orthorhombic RbSrCl3 (#62) by an estimate of Eu²⁺'s light (r²SCAN+U ΔSCF and a learned potential's force constants, scaled to measurement) => estimated photon energy of the 5d–4f luminescence of divalent europium 2.93 eV